First-principles data

As<sub>2</sub>MgSi (C222, orthorhombic) by DFT (r2SCAN) -> bulk modulus K 65 GPa
TiSn2O4 (P42/mbc) by hybrid DFT (HSE06) -> heat of formation -2.06 eV/atom
ordered Sc<sub>0.125</sub>Ga<sub>0.875</sub>N(010) surface (Cm, monoclinic) by DFT (r2SCAN) -> surface formation energy 2.53 J m-2
B<sub>4</sub>Hf<sub>3</sub>N (R-3m, rhombohedral) by DFT (r2SCAN) -> magnetization M 0.00 μB/atom
ordered W<sub>0.5</sub>Mo<sub>0.5</sub>SeS (P-6m2, hexagonal) by hybrid DFT (HSE06) -> calculated minimum direct band gap 0.93 eV [measured: W0.5Mo0.5SeS (alloy, P63/mmc): optical gap = 1.74 eV (nanostructure, UV-Vis absorbance)]
ordered CaTe<sub>0.5</sub>Se<sub>0.5</sub> (R-3m, rhombohedral) by r2SCAN+rVV10 -> atomic volume 28.8 Å3/atom
BiS<sub>6</sub>Ta<sub>3</sub> (P6<sub>3</sub>22, hexagonal) by DFT (r2SCAN) -> crystallographic density D<sub>x</sub> 7.54 g/cm3, energy relative to competing phases 92 meV per atom, cohesive energy (E<sub>coh</sub>) 5.40 eV/atom, total density of states (TDOS) at E<sub>F</sub> 0.14 per eV per atom
CuMg5O6 (Pmma) by r2SCAN+U -> atomic volume 9.3 Å3/atom
O<sub>12</sub>Sr<sub>4</sub>Ta<sub>3</sub>Ti (Im-3m, cubic) by r2SCANh -> crystallographic density D<sub>x</sub> 7.37 g/cm3, energy relative to competing phases 51 meV per atom
Al<sub>2</sub>P<sub>4</sub>SnZn (I-4, tetragonal) by DFT (r2SCAN) -> heat of formation -0.51 eV/atom
Ag<sub>2</sub>SiTe<sub>3</sub> (Cc, monoclinic) by DFT (r2SCAN) -> crystallographic density D<sub>x</sub> 5.71 g/cm3, energy relative to competing phases 10 meV per atom, cohesive energy (E<sub>coh</sub>) 2.97 eV/atom
Be<sub>2</sub>LiNbO<sub>4</sub> (P6<sub>3</sub>/mmc, hexagonal) by TASK -> TASK-calculated energy separation between the lowest direct gap and the fundamental gap 0.18 eV